Calculated properties

Task: estimate the DFT (r2SCAN) result for YNiSi3 (Cmmm).
Answer: thermal expansion coefficient along the a axis at 300 K 10.2 10⁻⁶/K, α$_{b}$ (300 K) 5.6 10⁻⁶/K and c-axis CTE at 300 K 12.0 10⁻⁶/K

Task: estimate the DFT (r2SCAN) result for BeHgS$_{2}$ (Pna2$_{1}$) (600 K).
Answer: frequency below which phonons contribute 50% of κ$_{L}$ in 100 nm grains 52 cm-1 and frequency below which phonons contribute 90% of κ$_{L}$ in 100 nm grains 241 cm-1

Q: What does HSE06+SOC give for n-type carriers in Rb$_{2}$GeSi$_{3}$O$_{9}$ (P6$_{3}$/m)?
A: The thermopower S with 1e+18 carriers/cm³ at 600 K is -477 uV/K, the thermopower S with 1e+19 carriers/cm³ at 600 K is -282 uV/K and the thermopower S with 1e+20 carriers/cm³ at 600 K is -112 uV/K.

Task: estimate the r²SCAN+U result for SrFe$_{2}$P$_{4}$O$_{14}$ (P$\bar{1}$) (300 K).
Answer: phonon thermal conductivity in the a direction inside one 100 nm grain 2.3 W m⁻¹ K⁻¹, b-axis lattice thermal conductivity of a single 100 nm grain 2.5 W m⁻¹ K⁻¹ and c-axis κ$_{ph}$ within one 100 nm crystallite 1.8 W m⁻¹ K⁻¹

Q: What does DFT (r2SCAN) give for MoBa$_{2}$O$_{5}$ (Pna2$_{1}$)?
A: The ε(0) is 22.

Q: What does r²SCAN+rVV10 give for Ga$_{2}$BaSiSe$_{6}$ (P1)?
A: The Si–Se nearest-neighbor distance is 2.27 Å, the Ga–Se nearest-neighbor distance is 2.37 Å and the Ba–Se nearest-neighbor distance is 3.49 Å.

Task: estimate the r²SCAN+rVV10 result for fibrous red P (P-1) (at 300 K).
Answer: κ$_{ph}$ ∥ a 4.2 W m⁻¹ K⁻¹, lattice thermal conductivity along [010] 12 W m⁻¹ K⁻¹ and phonon thermal conductivity parallel to c 3.6 W m⁻¹ K⁻¹
Measurements on P (Cmce) find a thermal conductivity of 28 W/(m K) (along c, 300 K, beam-offset time-domain thermoreflectance). Measurements on P (white, I-43m) find a thermal conductivity of 0.236 W/(m K) (298 K).

Q: What does HSE06+SOC give for n-type carriers in ScCu$_{3}$S$_{3}$ (R$\bar{3}$)?
A: The max. power factor/τ (T = 300 K) is 16 ×10¹⁰ W/(m K² s), the max. power factor/τ (T = 600 K) is 33 ×10¹⁰ W/(m K² s) and the max. power factor/τ (T = 900 K) is 44 ×10¹⁰ W/(m K² s).

Q: What does r²SCAN and HSE06 give for NiAs-type MnSe (P63/mmc)?
A: The high-frequency dielectric constant is 8.47, the ionic permittivity is 13.2, the refractive index is 2.91, the birefringence is 0.028, the sub-bandgap reflectance is 0.239 and the electronic polarizability α$_{e}$ is 6.72 Å³ per formula unit.
When MnSe (Fm-3m) is measured, the refractive index is 2.83 (extrapolated to infinite wavelength). When MnSe (α, Fm-3m) is measured, the electronic permittivity is 8 (between 0.1 and 1.0 eV, infrared reflectivity dispersion analysis).

Task: estimate the DFT (r2SCAN) result for Ruddlesden-Popper Sr2SnO4 (I4/mmm).
Answer: % change in a per 1% change in cell volume 0.36 and Δc/c$_{0}$ in percent at a ΔV/V$_{0}$ of 1% 0.27

Q: What does DFT (r2SCAN) give for Ni$_{4}$TiZr$_{2}$Sb$_{4}$ (I$\bar{4}$2m) (remark: signs depend on the cell's orientation)?
A: The piezoelectric stress coefficient e$_{14}$ is -0.14 C/m2 and the piezoelectric stress coefficient e$_{36}$ is -0.10 C/m2.

Task: estimate the DFT (r2SCAN) result for NiYSb (F$\bar{4}$3m) (600 K).
Answer: lattice heat conductivity 4.2 W m⁻¹ K⁻¹, phonon thermal conductivity of the isotopically pure crystal 4.2 W m⁻¹ K⁻¹, phonon thermal conductivity for a grain size of 100 nm 3.5 W m⁻¹ K⁻¹, lattice thermal diffusivity 2.2 mm²/s, volumetric specific heat at constant volume 1.94 MJ/(m³ K) and heat-capacity-weighted anharmonic phonon linewidth as a percentage of frequency 1.8